Simulation summary

When Fe_{Cu} (next to 8 Al, 4 Cu and 2 Ni) in PtNi2Cu3Al6 (space group #42) (1 of 6 replaced) is calculated with MS-B86bl, the density of states within about 0.4 eV of the Fermi level is 0.299 states/eV per atom, the spin polarisation near the Fermi level is -7.61 %, the net spin moment of the cell is 1.614 μB and the largest spin moment on one atom is 1.477 μB.

We ran DFT (LDA) on In_{Fe} in rhombohedral bismuth ferrite (1 of 8 replaced) and found that its net spin moment of the cell is 5 μB and its largest spin moment on one atom is 3.631 μB.

When neutral Hg_{Zn} (site 4 of 5) in ordered Hg0.375Zn0.625S0.5Se0.5 (space group #6) (32-atom cell, chemical potentials of the pure elements) is calculated with hybrid DFT (HSE06) (remark: doubtful: it includes the strain energy of another functional's geometry), the defect formation energy is 1.4 eV.

We ran hybrid DFT (HSE06) on Sb_{P} in CrPS4 (chromium thiophosphate) (space group #12) (1 of 6 replaced) and found that its calculated widest gap near the Fermi level is 1.986 eV, its calculated gap between filled and empty levels is 1.986 eV, its net spin moment of the cell is 18 μB and its largest spin moment on one atom is 3.019 μB. Experiment gives undoped CrPS4 (C2/m) an optical gap of 1.4 eV (optical absorption edge).

When a (100) film of Zn2In3 (about 11 Å thick, with Al for the outermost In) is calculated with hybrid DFT (HSE06), the work function is 4.3 eV.

When the (100) surface of CdZnO2 (space group Pna21) (5.9 Å film) is calculated with vdW-DF-cx, the calculated band gap is 1.0 eV.

We ran r2SCAN+rVV10 on neutral V_{O} (site 1 of 5) in CoBiAsO5 (space group #2) (supercell of 32 atoms) and found that its net spin moment of the cell is 12 μB and its largest spin moment on one atom is 2.636 μB.

When Br substituting for O in Mg2GeO4 (space group Fd-3m) (1 in 32) is calculated with DFT (PBEsol), the calculated widest gap near the Fermi level is 2.058 eV and the calculated gap between filled and empty levels is 0.000 eV. In the lab, Mg2GeO4 (spinel, Fd-3m) shows an optical gap of 5.1 eV (film, spectroscopic ellipsometry).

When the (010) surface plane of ordered K0.5Na0.5TlO (space group #8) (7.1 Å thick film) is calculated with DFT (LDA) (remark: doubtful: it includes the strain energy of another functional's geometry), the surface energy is 0.3 J/m².

We ran DFT (r2SCAN) on neutral V_{Sr} in Sr2AuZn4Sn3 (space group #115) (supercell of 30 atoms) and found that its mean outward shift of the defect site's first shell of neighbours is -0.009 Å and its largest shift of a host atom is 0.134 Å.

When the (11-20) surface plane of TiTaNb2C3 (space group #160) (7.8 Å thick film) is calculated with hybrid DFT (HSE06) (remark: doubtful: it includes the strain energy of another functional's geometry), the surface energy is 3.5 J/m².

When Mo_{Cr} in Ta3CrC4 (space group #123) (1 of 4 replaced) is calculated with DFT (r2SCAN) (remark: doubtful: it includes the strain energy of another functional's geometry), the substitution energy is 0.0 eV.